DFT results

OsGe (osmium germanide) (P2$_1$3, No. 198), (111)-plane biaxial strain: +1.6%, cell clamped out of plane by PET-OMAD-S+D3(BJ) (machine-learned potential) (remark: without LO-TO splitting) => top optical phonon 312 cm-1
NaCl-type indium phosphide by PBE => bulk modulus 74 GPa; vs measured: bulk modulus 130 GPa (NaCl, high-pressure phase, extrapolated to zero pressure, ADXD)
cubic BaZrO3 (Pm-3m), started as R3m by PBE (remark: doubtful: it includes the strain energy of another functional's geometry) => energy relative to the Pm-3m structure -0.03 meV/atom
Sn2S3Te, sheet, on the lattice of W2S3Te by RPBE (remark: doubtful: the cells may differ in a second way, such as a distortion that only some of them made, so their differences needn't come from the stated change) => density of states within about 0.2 eV of the Fermi level 0.342 states/eV per atom
hexagonal LaCl3 (P63/m) by SevenNet-0 (machine-learned potential) => volume 27.4 Å³/atom
intermetallic Fe$_2$PtNi (P2/m, No. 10) by r²SCAN (remark: doubtful: it includes the strain energy of another functional's geometry) => energy of formation -0.12 eV/atom
intermetallic ZrMn$_4$In$_8$ (I4/mmm, No. 139) by PBE => lattice constant a 9.555 Å, lattice constant c 5.749 Å
zirconium disulfide (P-3m1, No. 164), at the lattice parameters of TiS$_2$ by LDA => density of states within about 0.2 eV of the Fermi level 0.151 states/eV per atom, mean Fermi velocity 4.828 10⁵ m/s
NaCl-type cerium monotelluride by SCAN (remark: doubtful: the cell isn't fully relaxed) => density of states within about 0.2 eV of the Fermi level 2.969 states/eV per atom, mean Fermi velocity 1.154 10⁵ m/s, spin polarisation near the Fermi level 84.70 %, largest spin moment on one atom 1.151 μB; vs measured: ordered moment 0.3 μB (for Ce)
γ-silicon nitride (Fd-3m, No. 227), (001)-plane biaxial strain: +1.5%, cell clamped out of plane by PBEsol => energy relative to the unstrained cell 8.199 meV/atom, mean in-plane stress, positive in tension 10.17 GPa
copper(I) chloride (Fm-3m, No. 225) by PBEsol => density 5.272 g/cm³, mean distance to the nearest neighbour 2.498 Å, lattice constant a 4.996 Å, mean distance from the Cu site to its 6 nearest neighbours 2.498 Å; vs measured: CuCl (cubic, F-43m): density 4.14 g/cm³ (298 K)
HfSSe (C2/m), +1.5% shear strain between [010] and [001] by PBE+D3(BJ) (remark: doubtful) => mean electron mass 0.41 m_e